DFT results

tetragonal Zr₄NiGa (I422), neutral nickel antisite on the zirconium site (Ni_Zr), 24 atoms/cell by r²SCAN -> average outward movement of the atoms coordinating the defect site -0.038 angstrom, max. displacement of host atoms 0.305 angstrom
monoclinic ScCr₂Te₄ (C2/m), (001)-oriented surface, 6.1 Å thick film by TASK -> magnetic moment per atom 1.0 μB per atom
monoclinic ordered Rb₂Cd₀.₅Zn₀.₅Sn (C2/m), indium substituting for zinc (In_Zn), on 1 of 4 sublattice sites by SCAN+rVV10 (remark: doubtful: it includes the strain energy of another functional's geometry) -> ΔE_sub -0.1 eV
monoclinic ScTi₅N₆ (C2/m), carbon substituting for nitrogen (C_N) (site 2 of 2), on 1 of 24 sublattice sites by r²SCAN -> ΔE_sub 1.7 eV
triclinic SnTiO₃ (P-1), gallium substituting for titanium (Ga_Ti), on 1 of 6 sublattice sites by r²SCAN -> calculated widest gap in the density of states around E_F 1.149 eV, calculated HOMO-LUMO gap 0.000 eV; vs experimental value: undoped SnTiO3 (R-3): band gap 1.82 eV (powder, diffuse reflectance)
monoclinic AuSb₃Se₃ (P2₁/m), tin substituting for antimony (Sn_Sb) (next to 2 Au and 3 Se), on 1 of 12 sublattice sites by OFR2 -> near-Fermi-level density of states (DOS, window half-width ≈ 0.4 eV) 0.352 states/eV per atom
trigonal TaSn₄S₆Se₄ (P3m1) by HSEsol -> near-Fermi-level density of states (DOS, window half-width ≈ 0.4 eV) 0.142 states/eV per atom
EuCrO4 (I41/amd), (100) surface, 7.3 Å film by r²SCAN -> largest atomic spin magnetic moment 6.489 μ_B
tetragonal Pd₂AgCu₃ (P4/mmm) by TM (remark: doubtful: it includes the strain energy of another functional's geometry) -> formation enthalpy -0.1 eV atom⁻¹
CuSn₂, (001) slab, ~12 Å thick by GGA-PBEsol -> near-Fermi-level density of states (DOS, window half-width ≈ 0.2 eV) 0.477 states/eV per atom
tetragonal Sc₂VO₅ (I-4), aluminum substituting for vanadium (Al_V) (4-fold site), on 1 of 5 sublattice sites by r²SCAN -> calculated widest gap in the density of states around E_F 1.719 eV, calculated HOMO-LUMO gap 0.000 eV
cubic Ta₃Ga₂N (P4₁32) by PET-MAD-S 1.6 (machine-learned potential) (remark: without LO-TO splitting) -> highest Γ-point phonon frequency 570 cm-1
orthorhombic TaNb₃Pt₅ (Imm2) by r²SCAN -> ρ_calc 16.23 g/cm3, mean nearest-neighbour (NN) spacing 2.775 angstrom, length of lattice vector a 3.842 angstrom, b-axis lattice constant 8.717 angstrom, unit-cell parameter c 8.768 angstrom, mean interatomic distance between tantalum and its 12 nearest neighbouring atoms 2.856 angstrom
In3Ga2Al2P7 (R3m), neutral In-on-Ga antisite (site 2 of 2), 42-atom cell, from the pure elements by GGA-PBEsol -> defect formation enthalpy ΔH_f 0.3 eV
orthorhombic ScZrGa₄ (Imm2) by GGA-PBEsol (remark: without LO-TO splitting) -> highest Γ-point phonon frequency 248 cm-1
rhombohedral Ba₂AuO₂I (R-3m) by revTPSS -> m_e* 0.61 m0